{"formula": "SrPd₂AsSb", "sg": "I4mm, No. 107", "xc": "PBEsol", "mean atomic volume [A^3/atom]": 21}
{"formula": "GeBiSbSe4", "sg": "I-4m2", "case": "at 2 GPa", "xc": "PBEsol", "mean atomic volume [A^3/atom]": 25}
{"formula": "Ta₃Mo₂CrN₆", "sg": "P3m1, No. 156", "case": "+0.5% (0001) biaxial strain", "xc": "PBEsol", "N(E) within ~0.4 eV of E_F [states/eV per atom]": 0.440, "strain energy [meV/atom]": 0.952, "avg. in-plane stress (+ = tension) [GPa]": 3.532}
{"formula": "CsAlH₄", "sg": "Pnma, No. 62", "xc": "PBE", "E − E(I-4m2) [meV/atom]": -38.98}
{"formula": "hexagonal FeTe", "xc": "r2SCAN", "remark": "doubtful", "N(E) within ~0.2 eV of E_F [states/eV per atom]": 1.144, "mean magnitude of the group velocity on the Fermi surface [10⁵ m/s]": 2.782}
{"formula": "SbGaSe₂Te", "sg": "Cm, No. 8", "case": "[001] axis strained by +3.6%, remaining dimensions unchanged", "xc": "PBE+D3(BJ)", "strain energy [meV/atom]": 7.071, "σ (uniaxial, tension positive) [GPa]": 2.479}
{"formula": "NbAlN₂", "sg": "P-3m1, No. 164", "xc": "PBE", "mean atomic volume [A^3/atom]": 10}
{"formula": "EuFe4Ga4Al4", "sg": "I4/mmm", "xc": "PBE+U", "magnetization M [μB per atom]": 0.1}
{"formula": "B2 NiGa", "sg": "Pm-3m", "case": "-3% biaxial strain in the (110) plane", "xc": "PBEsol", "mean atomic volume [A^3/atom]": 11, "experimental value": "unstrained NiGa (Pm-3m): volume = 12.09 Å³/atom (diffraction)"}
{"formula": "hexagonal LaCl₃", "sg": "P6₃/m, No. 176", "case": "-2.4% (0001) biaxial strain", "xc": "PBEsol", "theoretical E_gap [eV]": 4.1, "experimental value": "unstrained LaCl3 (P63/m): band gap = 7.0 eV"}
{"formula": "Pb₃ZrTi₂O₉", "sg": "Cmmm, No. 65", "xc": "PBEsol", "m_h* (harmonic average over directions) [m0]": 0.464}
{"formula": "PbSi₄Ge₅", "sg": "I-4m2, No. 119", "xc": "r2SCAN", "softest optical mode frequency at q = 0 (negative if unstable) [1/cm]": 39.07}